Within r2SCAN, Ni2Mo3O8 (space group P63mc) (under biaxial strain of -1% in the (0001) plane) (remark: doubtful: this method may have relaxed the cell to another structure than the given one) is found to have a unit-cell parameter a of 5.697 Å, a c-axis length of 10.23 Å, a density ρ of 6.158 g/cm³, an average nearest-neighbor distance of 1.947 Å, a minimum first-shell distance around O of 1.849 Å and a first-shell O bond distance (max.) of 2.148 Å. Measurements on unstrained Ni2Mo3O8 (P63mc) find a = 5.747, c = 9.863 Å (15 K, neutron powder diffraction).

Within PBEsol, RhCo3Ni2 (space group Amm2) is found to have a unit-cell parameter a of 4.037 Å, a b of 7.546 Å, a c-axis length of 4.344 Å, a density ρ of 9.964 g/cm³, an average nearest-neighbor distance of 2.474 Å and a minimum first-shell distance around Ni of 2.467 Å.

WTi2IrO8 (space group Cmm2) was studied in r2SCAN, where its unit-cell parameter a equals 6.622 Å, its b equals 6.663 Å, its c-axis length equals 5.889 Å, its density ρ equals 7.666 g/cm³, its average nearest-neighbor distance equals 1.943 Å and its minimum first-shell distance around Ti equals 1.886 Å.

C8H9NOTe (space group P-1) (at 1.5 GPa) was studied in rVV10, where its unit-cell parameter a equals 5.637 Å, its b equals 8.531 Å, its c-axis length equals 9.107 Å, its density ρ equals 2.207 g/cm³, its average nearest-neighbor distance equals 1.175 Å and its mean radius of the first coordination shell around the tellurium site equals 2.090 Å.